First-principles data

Al [Fm-3m] (at 3 GPa) was studied in SevenNet-l3i5 (machine-learned potential), where its volume per atom equals 15.9 Å^3/atom. Measurements on Al (Fm-3m) at ambient pressure find a volume of 16.60 Å³/atom (diffraction). Within r2SCAN+D3(BJ)-ATM, 1T-HfS2 [P-3m1] (+2% uniaxial strain along [1-100]) is found to have an ε(0) of 25.8. In the lab, unstrained HfS2 (CdI2 type, P-3m1) shows a static permittivity of 20.5 (in the basal plane, 298 K, from oscillator fit to reflectance, infrared reflectance). Within BLYP, TaWSi4 [C2/m] (-3% uniaxial strain along [100]) is found to have a near-Fermi-level density of states (DOS, window half-width ≈ 0.2 eV) of 0.237 states/eV per atom. Within PBE, Ga4PAsSb2 [Pm] is found to have a lowest optical-branch frequency at the BZ center (negative for an imaginary mode) of 49.37 cm-1. Within WC, a two-dimensional (2D) nanosheet of BiSb5Se9 (uniaxial strain ε_yy = +2.4%, y in-plane and ⊥ shortest lattice vector) is found to have a valence band maximum below the vacuum level of 5.46 eV. Within PBEsol, Bi2GeSe2Te2 [Imm2] is found to have a volume per atom of 30.0 Å^3/atom. Ge2Sc2Se5 [P-3m1] was studied in HSE06, where its computed minimum direct band gap equals 1.183 eV. Within PBE+SOC, TiNbC [P3m1] (-1.5% biaxial strain in the (0001) plane) is found to have a near-Fermi-level density of states (DOS, window half-width ≈ 0.2 eV) of 0.965 states/eV per atom and a mean carrier speed at the Fermi energy of 2.562 10⁵ m/s. Within PBEsol, O6RuSr2Zr [I4/m] (ε_[001] = +0.8%, uniaxial) is found to have a volume per atom of 12.8 Å^3/atom. Within PBEsol, Zn8S5Se3 [P3m1] (-2% biaxial strain in the (0001) plane) is found to have a volume per atom of 19.8 Å^3/atom. HO2Sc [Cmc21] (under 2 GPa) was studied in r2SCAN+D3(BJ), where its a-axis length equals 3.231 angstrom, its unit-cell parameter b equals 12.57 angstrom, its lattice parameter c equals 4.027 angstrom, its density ρ equals 3.166 g/cm³, its mean distance to the closest neighbouring atom equals 1.535 angstrom and its minimum distance from Sc to its nearest neighbors equals 2.068 angstrom. Experimentally, HO2Sc (orthorhombic, Cmcm) at ambient pressure has a density of 3020 kg/m³. C2NbSi [Pm] was studied in PET-OMAD-S (machine-learned potential), where its volume per atom equals 12.2 Å^3/atom. Within PBEsol, a two-dimensional (2D) nanosheet of MoReS4 is found to have a mean distance to the closest neighbouring atom of 2.377 angstrom, a z_max − z_min of the atomic positions of 3.293 angstrom, an a-axis length of 3.082 angstrom, a unit-cell parameter b of 5.456 angstrom and a mean distance d_avg of the 6 nearest atoms from the Re site of 2.383 angstrom. Within PET-OMat-S (machine-learned potential), CoMnS2Te2 [Pm] ((001)-plane biaxial strain: +1.2%) is found to have a strain energy per atom of 3.624 meV/atom and an average in-plane stress (σ_xx + σ_yy)/2 (tensile > 0) of 2.614 GPa. Sc3GaO6 [R3] (+2.4% uniaxial strain along [1-100]) was studied in LDA, where its strain energy per atom equals 4.190 meV/atom and its uniaxial stress (+ tensile, − compressive) equals 5.327 GPa. InPb4PdY2 [P4/mmm] was studied in PBE, where its lowest optical-branch frequency at the BZ center (negative for an imaginary mode) equals 39.09 cm-1. Within LDA, Cu3Mn [Cmmm] (remark: not the ground state) is found to have a magnetic moment per atom of 0.85 μB/atom. CuPt-ordered GaAs0.5Sb0.5 was studied in PET-OMat-S (machine-learned potential) (remark: without LO-TO splitting), where its highest optical phonon frequency at Γ equals 239 cm-1. Ag2CuLiLu4S8 [Cm] ((001)-plane biaxial strain: -0.75%) was studied in PBEsol, where its hole eff. mass (directional harmonic avg.) equals 0.521 m0, its strain energy per atom equals 0.992 meV/atom and its average in-plane stress (σ_xx + σ_yy)/2 (tensile > 0) equals -0.978 GPa. Within HSE06@PBE, ordered InGa0.5Al0.5O3 [R3] (+2% [0001] uniaxial strain, lateral dimensions fixed) is found to have a computed minimum direct band gap of 3.718 eV. Within PBEsol, Al6P5N [P31m] is found to have a polycrystalline transverse sound velocity of 4.441 km/s and a Debye characteristic temperature from elastic data of 559.4 K. Within LDA, AsBiGaIn [Pmm2] ((100)-plane biaxial strain: +2.4%) is found to have a near-Fermi-level density of states (DOS, window half-width ≈ 0.2 eV) of 0.194 states/eV per atom. Within PBE, Fe [Fm-3m] (remark: doubtful) is found to have a volume per atom of 10.3 Å^3/atom. Measurements on Fe (Fm-3m) find a volume of 11.58 Å³/atom (diffraction). alpha-O8P2Sr3 (ε_[11-20] = +2%, uniaxial) was studied in r2SCAN, where its a-axis length equals 5.391 angstrom, its lattice parameter c equals 19.76 angstrom, its density ρ equals 4.475 g/cm³, its mean distance to the closest neighbouring atom equals 1.757 angstrom, its minimum distance from Sr to its nearest neighbors equals 2.431 angstrom and its longest Sr–X distance (X = first-shell neighbor) equals 2.800 angstrom. In the lab, unstrained O8P2Sr3 (R-3m) shows a = 5.39, c = 19.79 Å. In the lab, unstrained O8P2Sr3 (trigonal, R-3m) shows a density of 4.53 g/cm³.